First-principles data

| crystal | space group | system | functional | remark | result | experimental value |
|---|---|---|---|---|---|---|
| CdMgSSe | P3m1 | - | LDA | - | mean electron effective mass 0.14 m_e | - |
| Mo₂S₃Se | - | 2D sheet | LDA | doubtful | ionization energy 5.8 eV | - |
| monoclinic CdMg₂ZnO₄ | Pm, #6 | - | PBEsol | - | computed band gap 1.4 eV | - |
| zirconium(IV) sulfide | - | 2D sheet | PBE | - | lowest optical phonon at the zone centre (negative if imaginary) 142.7 cm⁻¹ | - |
| rhombohedral cadmium hafnate | R32, #155 | - | SevenNet-l3i5 (machine-learned potential) | - | volume 14 Å³/atom | - |
| rhombohedral Li₂ClI | R3̄m, #166 | -3.6% (101̄0) biaxial strain | LDA | - | computed smallest direct gap 2.981 eV | - |
| tetragonal Pb₂ZrSnO₆ | P4/mmm, #123 | - | LDA | - | formation energy -2.2 eV/atom | - |
| hexagonal GeSiC₂ | P6̄m2, #187 | +1.5% (0001) biaxial strain | PBE+D3(BJ) | without LO-TO splitting | highest zone-center phonon frequency 866 cm-1 | - |
| hexagonal sodium lithium sulfate | P6₃, #173 | - | PBEsol+D3 | - | mean electron effective mass 0.59 m_e | - |
| monoclinic Ti₄NbN₅ | C2/m, #12 | (010) plane strained biaxially by +2%, remaining dimensions unchanged | GFN1-xTB (tight binding) | - | energy relative to the unstrained cell 11.94 meV/atom; mean in-plane stress, positive in tension 9.757 GPa | - |
| Cd2SSe | P-4m2 | +2% uniaxial strain along [100] | PET-OMat-S (machine-learned potential) | - | lowest optical phonon at the zone centre (negative if imaginary) 49.18 cm⁻¹ | - |
| tetragonal Nd₂SbO₂ | I4/mmm, #139 | -2% (110) biaxial strain | PBE | doubtful: the cell may not be fully relaxed | lattice constant a 3.943 Å; density 7.034 g/cm³; mean distance to the nearest neighbour 2.541 Å; shortest distance from Nd to its first shell of neighbours 2.300 Å; longest distance from Nd to its first shell of neighbours 2.300 Å; strain normal to the (110) plane 0.828 % | unstrained Nd2SbO2 (I4/mmm): a = 3.965 Å (single crystal, 293 K, single-crystal X-ray diffraction) |
| t-zirconium oxide | - | - | r2SCAN | - | computed smallest direct gap 4.697 eV | ZrO2 (tetragonal, P42/nmc): smallest direct gap = 5.87 eV (film, nanostructure, 5 nm layers in Al2O3 nanolaminate, Al2O3 absorption subtracted, optical transmission and reflection) |
| tetragonal Ta₂CN | P4/nmm, #129 | +1% (100) biaxial strain | SevenNet-0 (machine-learned potential) | - | volume 11 Å³/atom | - |
| orthorhombic WPdSi | Pnma, #62 | +2% (001) biaxial strain | PET-MAD-S 1.6 (machine-learned potential) | doubtful: it relaxed to a cell whose proportions differ from the given one's by over 8% | volume 15 Å³/atom | - |
| hexagonal WMoS₄ | P6̄m2, #187 | - | PBE0@PBE | - | computed smallest direct gap 2.925 eV | Mo0.5W0.5S2 (alloy, 2H, P63/mmc): smallest direct gap = 1.94 eV (80 K, reflectance spectroscopy) |
| cubic double perovskite Ba₂CaOsO₆ | - | - | WC | not the ground state | density of states within about 0.2 eV of the Fermi level 0.541 states/eV per atom; spin polarisation near the Fermi level 54.77 %; largest spin moment on one atom 0.886 μB | - |
| trigonal Zr₃STe₅ | P3m1, #156 | -2% (0001) biaxial strain | PBE+D3(BJ) | - | strain normal to the (0001) plane 1.228 % | - |
| monoclinic Cd₆S₃Se₂Te | Cm, #8 | -1% uniaxial strain parallel to [001] | PBEsol | - | energy relative to the unstrained cell 0.387 meV/atom; uniaxial stress, positive in tension -0.380 GPa | - |
| trigonal B₄N₃P | P3m1, #156 | - | PET-OMat-S (machine-learned potential) | - | lowest optical phonon at the zone centre (negative if imaginary) 215.7 cm⁻¹ | - |
| hexagonal caesium selenide | P6₃/mmc, #194 | - | PBEsol+D3(BJ) | - | volume 37 Å³/atom | - |
| hexagonal Co₅Cu | P6̄2m, #189 | +1.2% uniaxial strain parallel to [11̄00] | MEAM (force field) | - | energy relative to the unstrained cell 1.095 meV/atom; uniaxial stress, positive in tension 2.569 GPa | - |
| orthorhombic WMoO₆ | Amm2, #38 | external pressure of 3 GPa | PBE | doubtful | hole mass (harmonic mean over directions) 1.776 m_e | - |
| orthorhombic GeTeO₄ | Cmmm, #65 | - | PBE | - | lowest optical phonon at the zone centre (negative if imaginary) -88.44 cm⁻¹ | - |
| CoNi2B3 | C2/m | at 6 GPa | PBEsol | - | computed band gap 0.0 eV | - |
| PtNi3Si4 | Pm | +1% biaxial strain in the (001) plane | PBEsol | - | volume 13 Å³/atom | - |
| orthorhombic Al₃TaO₇ | C222₁, #20 | - | r2SCAN+rVV10 | - | mean electron effective mass 1.04 m_e | - |
| BiSb | R3m | - | vdW-DF-C09 | - | volume 33 Å³/atom | - |
| cubic MgCdGa₄O₈ | F4̄3m, #216 | - | PBE | - | Poisson's ratio (Hill average) 0.326; longitudinal speed of sound in a polycrystal 6.525 km/s; transverse speed of sound in a polycrystal 3.315 km/s; elastic Debye temperature 491.1 K | - |
| In2Si3O9 | P63/mcm | - | LDA | - | volume 12 Å³/atom | - |
| In3GaAl2P6 | P3m1 | - | PBEsol | - | lattice constant a 4.005 Å; lattice constant c 19.70 Å; density 3.968 g/cm³; mean distance to the nearest neighbour 2.425 Å | - |
| B-gadolinium(III) oxide | - | -2.4% (001) biaxial strain | rigid-ion Morse (force field) | - | energy relative to the unstrained cell 11.02 meV/atom; mean in-plane stress, positive in tension -5.262 GPa | - |